Calculated properties

Cs2CoSeSF [Cm, monoclinic] | HSE06 (remark: doubtful) | m_e* 0.75 m0
La2CoO4 [Cmce, orthorhombic], ferromagnetic (001) planes stacked antiferromagnetically | PBEsol | atomic volume 12.9 Å^3/atom; vs measured: La2CoO4 (Cmce): volume = 13.50 Å³/atom (diffraction)
Ta5Al [C2/m, monoclinic] | HSE06 | electronic DOS in a window of about ±0.2 eV centered on the Fermi energy 0.555 states/eV per atom
Cu2InNiF8 [Cmmm] | LDA | maximum local spin moment 1.617 μB
Ba2FePtO6 [Fm-3m, cubic], -0.8% (110) biaxial strain | PBEsol | magnetization M 0.52 μB/atom
C8H12S4 [P-1, triclinic] | r2SCAN+D3(BJ) | atomic volume 11.0 Å^3/atom
ZrPt5Ag2 [I4/mmm, tetragonal] | SevenNet-l3i5 (machine-learned potential) | incompressibility 180 GPa
CoAgCu6 [P2/m, monoclinic] | EAM (force field) | arithmetic mean of the Voigt and Reuss shear moduli 28.55 GPa | VRH Young's modulus 79.49 GPa | isotropic Poisson ratio (VRH) 0.392 | speed of sound (longitudinal, polycrystalline) 4.223 km s⁻¹ | isotropic aggregate V_S 1.778 km s⁻¹ | Debye temperature (elastic) 257.3 K